Simulation summary

Within HSE, the (010) facet of monoclinic ScCu2InO4 (scandium copper indium oxide) in No. 12 (slab thickness = 8.1 Å) is found to have an electron affinity χ of 3.00 eV.
orthorhombic CrMnO4 (chromium manganese oxide) in No. 65 was studied in HSE, where its maximum spin magnetic moment on a single atom equals 2.515 μB.
Within PET-MAD-S 1.6 (machine-learned potential), Cu2AlInW4O16 in C2 is found to have a bulk modulus of 129 GPa.
Within GGA-PBEsol, the (0001) facet of rhombohedral MgNi4S6 (magnesium nickel sulfide) in No. 148 (slab thickness = 5.3 Å) is found to have a magnetic moment per atom of 0.14 μ_B/atom.
The (010) surface of CrSb2 in Pnnm (10.3 Å film) was studied in GGA-PBEsol (remark: not the ground state), where its magnetic moment per atom equals 1.05 μ_B/atom.
The (11-20) surface of In2PSb in R-3m (4.0 Å film) was studied in GGA-PBE, where its γ_surf equals 0.36 J m⁻².
A sheet of In2GaAl3Te6 was studied in GGA-PBE (remark: doubtful), where its electron affinity χ equals 3.45 eV.
A sheet of TaMoS4 in Pm (1 layer) was studied in GGA-PBE, where its workfunction equals 5.95 eV.
Within LDA, a neutral Si vacancy (site 1 of 4) in SnSi4Ge5 in R3m (30-atom cell, from the pure elements) is found to have a formation enthalpy of 2.70 eV.
Within HSE06@PBE, an ultrathin sheet of monoclinic Sn3S2Se4 in No. 8 (2L) is found to have a calculated direct gap Eg,dir of 1.356 eV.
Within GGA-PBE, D019 lanthanum trialuminide is found to have a DOS within ~0.4 eV of EF of 0.345 states/eV per atom and a max. Γ phonon freq. (computed cell) of 313.8 cm-1.
When undoped Si3N4 (amorphous) is measured, the band gap is 5.0 eV (298 K). C substituting for N in willemite-II Si3N4 in I-43d (1 in 16) was studied in GGA-PBE, where its calculated largest Eg near the Fermi energy equals 2.441 eV and its calculated gap between the highest occupied and lowest unoccupied levels equals 0.881 eV.
Sn_{Sb} in orthorhombic AsSbSe3 in No. 62 (site fraction 1/8) was studied in rVV10, where its substitution energy equals 0.06 eV.
Within PET-OMat-S (machine-learned potential), tetragonal intermetallic Cs2RbGa9 in No. 119 is found to have a bulk modulus of 29 GPa.
A neutral F vacancy in CaFCl in P63/mmc (24-atom cell) was studied in GGA-PBE, where its total spin magnetic moment of the cell equals 1 μB and its maximum spin magnetic moment on a single atom equals 0.054 μB.
The (111) surface of Cs2ZrI6 in Fm-3m (20.0 Å film) was studied in GGA-PBE, where its electron affinity χ equals 3.65 eV.
The (100) facet of tetragonal LiFeP (lithium iron phosphide) in No. 129 (slab thickness = 3.7 Å) was studied in GGA-PBE (remark: doubtful), where its γ_surf equals 1.57 J m⁻².
An ultrathin sheet of trigonal BiSbI6 in No. 149 (2L) was studied in PBE+D3(BJ), where its average nearest-neighbor distance ⟨dNN⟩ equals 3.043 Å, its thickness excluding van der Waals radii equals 10.54 Å and its mean interlayer distance equals 6.938 Å.
Within LDA, the (010) facet of orthorhombic dicadmium stannate (slab thickness = 10.0 Å) is found to have an E_vac − E_VBM of 6.32 eV.
A neutral Mg vacancy in MgW in Cmmm (under -1.5% of biaxial strain in the (001) plane, 36-atom cell, Mg-rich) was studied in GGA-PBEsol, where its formation enthalpy equals 0.71 eV.
Within PBE+D3(BJ), v_{W}^0 (site 1 of 3) in orthorhombic W3MoS4Se4 in No. 25 (24 atoms per supercell) is found to have an average outward breathing displacement of the defect's nearest neighbours of 0.023 Å and a largest displacement of a host atom of 0.082 Å.
Within GGA-PBE, N_{O} in paratellurite (tellurium(IV) oxide) (site fraction 1/16) is found to have a cell length a of 4.991 Å, a c-axis lattice parameter of 7.596 Å, an average distance from the dopant site to its nearest neighbor of 1.993 Å and a relative change in mean atomic volume of 0.192 %.
Within rev-vdW-DF2, v_{Ge}^0 (site 4 of 5) in trigonal ordered Ge0.625Si0.375 in No. 156 (in the germanium-rich limit, using a cell of 32 atoms) (remark: doubtful: it includes the strain energy of another functional's geometry) is found to have a formation enthalpy of 1.76 eV.
Within HSE06@PBE, a neutral Sn-on-Si antisite (site 3 of 3) in SnSiC2 in P3m1 (36-atom cell) is found to have a calculated largest Eg near the Fermi energy of 1.616 eV and a calculated gap between the highest occupied and lowest unoccupied levels of 1.616 eV.
Within GGA-PBEsol, the (11-20) facet of rhombohedral AgTaO3 (silver tantalate) in No. 167 (slab thickness = 8.2 Å) is found to have an average nearest-neighbor distance ⟨dNN⟩ of 2.004 Å, a film thickness t from the outermost nuclear positions of 7.497 Å and a minimum atomic pair distance r_min of 1.857 Å.
Within GGA-PBE, the (110) surface of rock-salt SrS in Fm-3m (12.7 Å film) is found to have an electron affinity χ of 1.94 eV.
Experimentally, Cs2SnCl6 (Fm-3m) has a volume of 30.97 Å³/atom (diffraction). cubic Cs2SnCl6 (cesium chlorostannate) in No. 225 was studied in LDA, where its average volume per atom equals 27.6 Å³/atom.
Within revPBE+D3(BJ), rhombohedral Si2CGe in No. 160 is found to have a DOS within ~0.2 eV of EF of 0.076 states/eV per atom.
An ultrathin sheet of rhombohedral AsSbSe2Te in No. 160 (1L) was studied in HSE06@PBE, where its calculated direct gap Eg,dir equals 1.341 eV.
Within PBE+D3(BJ), the (110) facet of orthorhombic LaSO in No. 64 (slab thickness = 10.9 Å) is found to have a calculated direct gap Eg,dir of 1.937 eV.
In experiments on NbN (P63/mmc), the volume is 10.55 Å³/atom (diffraction). Within GGA-PBEsol, delta′-niobium(III) nitride in No. 194 is found to have an average volume per atom of 10.4 Å³/atom.
monoclinic RbAuCl3 (rubidium gold chloride) in No. 12 was studied in GGA-PBEsol, where its average volume per atom equals 28.4 Å³/atom.